GaTeH [P-1, #2] by rVV10 (remark: without LO-TO splitting) → highest-frequency Γ mode without LO–TO splitting 4246 cm⁻¹
La2Pt4ZnAg3 [C222, #21], biaxial ε∥ = -2%, (100) plane by DFT-PBEsol (remark: without LO-TO splitting) → highest-frequency Γ mode without LO–TO splitting 210 cm⁻¹
ordered CuIn0.5Ga0.5SeTe [C2, #5] by DFT-PBEsol (remark: without LO-TO splitting) → highest-frequency Γ mode without LO–TO splitting 211 cm⁻¹
ordered AlAs0.25Sb0.75 [P3m1, #156], under uniaxial strain of +3% in the [0001] direction by DFT-PBEsol (remark: without LO-TO splitting) → highest-frequency Γ mode without LO–TO splitting 339 cm⁻¹
SrAu4Sb [F-43m] by DFT-PBEsol (remark: without LO-TO splitting) → highest-frequency Γ mode without LO–TO splitting 185 cm⁻¹
ordered Hf0.5Zr0.5O2 [Pmmn, #59], [010], [100] shear strain component = +0.75% by DFT (r2SCAN) (remark: without LO-TO splitting) → highest-frequency Γ mode without LO–TO splitting 668 cm⁻¹
B2 nickel monoaluminide [Pm-3m, #221] by optB88-vdW (remark: without LO-TO splitting) → highest-frequency Γ mode without LO–TO splitting 278 cm⁻¹
AlB2-type magnesium diboride by DFT (r2SCAN) (remark: without LO-TO splitting) → highest-frequency Γ mode without LO–TO splitting 709 cm⁻¹
Zr2TiSe4Te2 [C2/m] by rVV10 (remark: without LO-TO splitting) → highest-frequency Γ mode without LO–TO splitting 247 cm⁻¹
wurtzite InN [P63mc], +1.5% shear strain between [1-100] and [0001] by rev-vdW-DF2 (remark: without LO-TO splitting) → highest-frequency Γ mode without LO–TO splitting 560 cm⁻¹ [measured: InN (F-43m): highest zone-centre phonon 457 cm⁻¹ (film, Raman scattering)]
MgIr2Ga [P4/mmm], +0.75% biaxial strain in the (100) plane by DFT-PBEsol (remark: without LO-TO splitting) → highest-frequency Γ mode without LO–TO splitting 358 cm⁻¹
MgZnPbSnTe4 [P2/m, #10] by DFT-PBEsol (remark: without LO-TO splitting) → highest-frequency Γ mode without LO–TO splitting 196 cm⁻¹
Mg2Ni3Si Laves phase by DFT (r2SCAN) (remark: without LO-TO splitting) → highest-frequency Γ mode without LO–TO splitting 429 cm⁻¹
tellurantimony (antimony tritelluride) by vdW-DF2 (remark: without LO-TO splitting) → highest-frequency Γ mode without LO–TO splitting 147 cm⁻¹ [measured: highest zone-centre phonon 165 cm⁻¹ (rhombohedral, Raman spectroscopy)]
BaPbCl4 [P4/mmm, #123] by DFT (r2SCAN) (remark: without LO-TO splitting) → highest-frequency Γ mode without LO–TO splitting 202 cm⁻¹
CdSn2I6 [C2/m, #12], under uniaxial strain of +1% in the [100] direction, other dimensions fixed by r2SCAN+rVV10 (remark: without LO-TO splitting) → highest-frequency Γ mode without LO–TO splitting 140 cm⁻¹
4H-carborundum, [0001], [1-100] shear strain component = +1.5% by non-SCC DFTB (tight binding) (remark: without LO-TO splitting) → highest-frequency Γ mode without LO–TO splitting 804 cm⁻¹ [measured: unstrained SiC (3C (zinc blende), F-43m): highest zone-centre phonon 797.5 cm⁻¹ (292 K, FTIR reflectance)]
ZrPt2S3Se3 [P3m1, #156] by r2SCAN+D3(BJ) (remark: without LO-TO splitting) → highest-frequency Γ mode without LO–TO splitting 331 cm⁻¹
Cs3Rb2AgSb2 [R-3m] by SevenNet-0+D3(BJ) (machine-learned potential) (remark: without LO-TO splitting) → highest-frequency Γ mode without LO–TO splitting 172 cm⁻¹
L12 CrPd3, [110], [001] shear strain component = +2.25% by DFT (r2SCAN) (remark: not the ground state; without LO-TO splitting) → highest-frequency Γ mode without LO–TO splitting 223 cm⁻¹
Mg2AsH [R-3m, #166] by DFT (LDA) (remark: without LO-TO splitting) → highest-frequency Γ mode without LO–TO splitting 672 cm⁻¹
Ag2O3 [Fdd2], +1.5% uniaxial strain along [001] by SevenNet-l3i5+D3(BJ) (machine-learned potential) (remark: without LO-TO splitting) → highest-frequency Γ mode without LO–TO splitting 516 cm⁻¹
Pb2CdSe2Te [P3m1, #156] by CAM-B3LYP (remark: without LO-TO splitting) → highest-frequency Γ mode without LO–TO splitting 155 cm⁻¹
Rh2CdPb3 [Fmmm] by DFT-PBEsol (remark: without LO-TO splitting) → highest-frequency Γ mode without LO–TO splitting 179 cm⁻¹
In2GaAs2Sb [P-3m1] by DFT-PBEsol (remark: without LO-TO splitting) → highest-frequency Γ mode without LO–TO splitting 144 cm⁻¹
Mo2IrRh [Cmmm, #65] by DFT-PBEsol (remark: without LO-TO splitting) → highest-frequency Γ mode without LO–TO splitting 223 cm⁻¹
kagome iron monogermanide, biaxial ε∥ = +1.5%, (10-10) plane by MACE-MPA-0 (machine-learned potential) (remark: without LO-TO splitting) → highest-frequency Γ mode without LO–TO splitting 309 cm⁻¹ [measured: unstrained FeGe (cubic B20, P213): highest zone-centre phonon 290 cm⁻¹ (single crystal, far-infrared reflectivity)]
PbHg4S4Se [R3m, #160] by DFT (r2SCAN) (remark: without LO-TO splitting) → highest-frequency Γ mode without LO–TO splitting 248 cm⁻¹
MgZrIrIn [F-43m, #216] by DFT (r2SCAN) (remark: without LO-TO splitting) → highest-frequency Γ mode without LO–TO splitting 293 cm⁻¹
Ag2SnF6 [P-31m, #162] by SG4 (remark: without LO-TO splitting) → highest-frequency Γ mode without LO–TO splitting 523 cm⁻¹
TaZn [P4/mmm, #123] by hybrid DFT (HSE06) (remark: without LO-TO splitting) → highest-frequency Γ mode without LO–TO splitting 230 cm⁻¹
stannite Cu2ZnSiTe4 [I-42m], at 6 GPa by optB88-vdW (remark: without LO-TO splitting) → highest-frequency Γ mode without LO–TO splitting 365 cm⁻¹